Calculated properties

Calculations on a NbFe2In(110) slab (Fm-3m) (4.3 Å film) with DFT-LDA yield a density of states within about 0.2 eV of the Fermi level of 1.455 states/eV per atom, a spin polarisation near the Fermi level of -21.30 % and a largest spin moment on one atom of 1.864 μB.

With HSE, we obtain for the point defect v_{Yb}[0] (12-fold site) in Yb3Cu4Si4 (C2/m) (33-atom cell) a density of states within about 0.4 eV of the Fermi level of 0.475 states/eV per atom.

Calculations on a NpPd2Ge2(100) slab (I4/mmm) (4.1 Å film) with HSE yield a calculated band gap of 0.00 eV.

With GGA-PBEsol, we obtain for the point defect Te_{Se}[0] in ordered ZnSe0.25Te0.75 (P3m1) (32-atom cell, from the pure elements) a formation energy of 0.41 eV.

In the lab, bulk SnO2 (P42/mnm) shows a band gap of 3.6 eV (300 K, optical). Calculations on a SnO2(001) slab (Fd-3m) (8.9 Å film) with HSE06@PBE yield a calculated smallest direct gap of 2.665 eV.

Calculations on a neutral Al vacancy (site 1 of 4) in In3GaAl4As8 (Pm) (32-atom cell) with optB88-vdW (remark: doubtful: the moment doesn't fit the electron count, so bands are partly filled on this k-mesh) yield a net spin moment of the cell of 1.102 μB and a largest spin moment on one atom of 0.466 μB.

Calculations on V substituting for Hf in HfTiNi2Ge4 (P4mm) (1 in 4) with HSE yield a substitution energy of 1.59 eV.

With r2SCAN+SOC, we obtain for In2Ga13Al9N15P9 (P31m) (close pair) (remark: doubtful: it includes the strain energy of another functional's geometry) an interaction energy of the pair (negative for attraction) of -0.084 eV.